Computed values

- FeCoB₂ (space group I4̄m2): GGA-PBEsol DOS within ~0.2 eV of EF 0.557 states/eV per atom, spin polarization ratio near the Fermi energy -43.26 %, largest on-site spin moment 1.419 Bohr magnetons
- Rb2Mg2SbBi (space group P4mm), -1% uniaxial strain along [001]: GW (G₀W₀@PBE) calculated minimum vertical band gap 1.066 eV
- ordered Mg₀.₂₅Cd₀.₅Zn₀.₂₅O (space group P3m1): GGA-PBEsol a-axis lattice constant 3.392 Å, c 11.20 Å, density ρ 5.631 g/cm^3, mean nearest-neighbour distance 2.040 Å, min. Mg–1NN distance 1.966 Å, largest Mg–ligand distance in the first coordination shell 2.032 Å
- Ta₃Mo₂CrN₆ (space group P3m1): PET-OMat-S (machine-learned potential) E_f -0.72 eV/atom
- GaAlP2 (space group P3m1): PET-MAD-S 1.6 (machine-learned potential) second-order elastic constant C44 40.28 GPa, Poisson's ratio (Voigt–Reuss–Hill average) 0.248, HV (empirical estimate) 7.395 GPa, longitudinal sound speed in the polycrystalline material 6.731 km/s, transverse sound velocity vt of the polycrystalline aggregate 3.898 km/s, θD from the mean sound velocity 471.1 K
- MgCd2HgTe4 (space group Cm), +1.2% uniaxial strain along [001]: PBE+D3(BJ) harmonic average of the effective mass of holes over crystal directions 0.170 m_e
- NbBSi₂ (space group R3m), biaxially strained by -1.5% in the (0001) plane: GGA-PBEsol a-axis lattice constant 3.072 Å, c 19.61 Å, density ρ 4.969 g/cm^3, mean nearest-neighbour distance 2.276 Å, min. Nb–1NN distance 2.281 Å, largest Nb–ligand distance in the first coordination shell 2.700 Å
- ordered Ga₀.₅Al₀.₅N (space group P3m1), P3m1 ordering, 17% unlike pairs: PET-OMat-S (machine-learned potential) cell volume per atom 11.2 Å³/atom
- rock-salt PbTe (space group Fm-3m), -0.5% biaxial strain in the (001) plane: GGA-PBEsol density ρ 8.393 g/cm^3, mean nearest-neighbour distance 3.206 Å, min. Te–1NN distance 3.206 Å, largest Te–ligand distance in the first coordination shell 3.223 Å, strain component in the direction normal to (001) 0.038 %; vs experimental value: unstrained PbTe (Fm-3m): density = 8.16 g/cm³ (given as specific gravity)
- TiPdSi2 (space group Pmn21): MS2 DOS within ~0.2 eV of EF 0.397 states/eV per atom
- zinc-blende GaSb: GGA-PBE cell volume per atom 30.5 Å³/atom
- ordered Sn₀.₂₅Si₀.₇₅C (space group P3m1), biaxially strained by +1% in the (0001) plane: HSE06@PBE calculated minimum vertical band gap 3.589 eV
- tetragonal PbTiO₃: GGA-PBE mean electronic dielectric constant ε∞ 6.984, directionally averaged long-wavelength refractive index 2.643, signed birefringence (nε − nω) -0.105; vs experimental value: electronic permittivity = 7 (300 K), refractive index = 2.75 (tetragonal, at 589 nm)
- MgIn2HfO6 (space group P-6m2): SevenNet-l3i5 (machine-learned potential) cell volume per atom 13.1 Å³/atom
- SnPtS₄ (space group P2/m), biaxially strained by +1% in the (001) plane: PET-OMAD-S+D3(BJ) (machine-learned potential) cell volume per atom 18.8 Å³/atom
- B₅N₂As₃ (space group Imm2): GFN1-xTB (tight binding) (remark: without LO-TO splitting) maximum zone-center phonon frequency (no LO-TO splitting) 883 cm-1
- Heusler Ru₂FeSi: GGA-PBE (remark: doubtful) density ρ 9.240 g/cm^3, mean nearest-neighbour distance 2.556 Å, a-axis lattice constant 5.902 Å, mean bond length between the Si site and its 8 nearest neighbours 2.556 Å
- Cd3SSe2 (space group R3): PBE+D3(BJ) calculated minimum vertical band gap 0.710 eV
- In₄Sn (space group C2/m), biaxially strained by +1.5% in the (001) plane: GGA-PBE (remark: doubtful) largest In–ligand distance in the first coordination shell 3.641 Å
- Li4Pd2AgAl (space group R-3m): MACE-MPA-0 (machine-learned potential) second-order elastic constant C11 101.2 GPa, second-order elastic constant C12 52.56 GPa, second-order elastic constant C13 26.35 GPa, second-order elastic constant C33 111.6 GPa, second-order elastic constant C44 11.68 GPa
- Fe₄Pd₂PtNi (space group C2/m): GGA-PBE cell volume per atom 13.3 Å³/atom
- Li₂AgHF₂ (space group P3̄m1): GGA-PBE (remark: doubtful) DOS within ~0.2 eV of EF 0.056 states/eV per atom
- CSi2 (space group P3m1): GGA-PBE DOS within ~0.4 eV of EF 0.313 states/eV per atom
- ordered Zn₀.₅Cd₀.₅Te (space group I4̄2d): GGA-PBEsol relative total energy (P4̄m2 phase taken as zero) -8.75 meV atom⁻¹
- ordered Mg₀.₅Cd₀.₅S₀.₇₅Se₀.₂₅ (space group Cmmm): r²SCAN (remark: doubtful: it includes the strain energy of another functional's geometry) E_f -1.12 eV/atom
- SrFeO2 (space group P4/mmm), +2.4% biaxial strain in the (001) plane: GGA-PBE DOS within ~0.2 eV of EF 0.483 states/eV per atom, average Fermi velocity 3.230 10⁵ m/s, spin polarization ratio near the Fermi energy -69.36 %, largest on-site spin moment 2.897 Bohr magnetons; vs experimental value: unstrained SrFeO2 (P4/mmm): ordered moment = 3.6 μB (for Fe, 10 K, neutron powder diffraction)
- HfTe2 (space group P-3m1), +1.2% biaxial strain in the (0001) plane: LDA DOS within ~0.2 eV of EF 0.291 states/eV per atom, average Fermi velocity 4.821 10⁵ m/s
- Tb₂Fe₃MnGe₄ (space group P4̄m2): GGA-PBE a-axis lattice constant 3.938 Å, c 10.57 Å
- ordered AlTe₀.₂₅Se₀.₂₅S₀.₅ (space group P3m1), in the unit cell of Ga₄TeSeS₂: rVV10 mean nearest-neighbour distance 2.477 Å, mean bond length between the Al site and its 4 nearest neighbours 2.507 Å
- colquiriite LiCaAlF₆: PET-MAD-S 1.6+D3(BJ) (machine-learned potential) cell volume per atom 11.5 Å³/atom; vs experimental value: volume = 11.63 Å³/atom (diffraction)
- CaMnAsBr (space group Pmm2): PET-OMat-S (machine-learned potential) (remark: not the ground state) cell volume per atom 25.3 Å³/atom
- ordered Si₂.₅Ge₀.₅N₄ (space group Pm), uniaxial strain ∥ [100]: -3%: PET-MAD-S 1.6 (machine-learned potential) E_strain 8.434 meV atom⁻¹, stress along the uniaxial loading direction (positive for tension) -8.210 GPa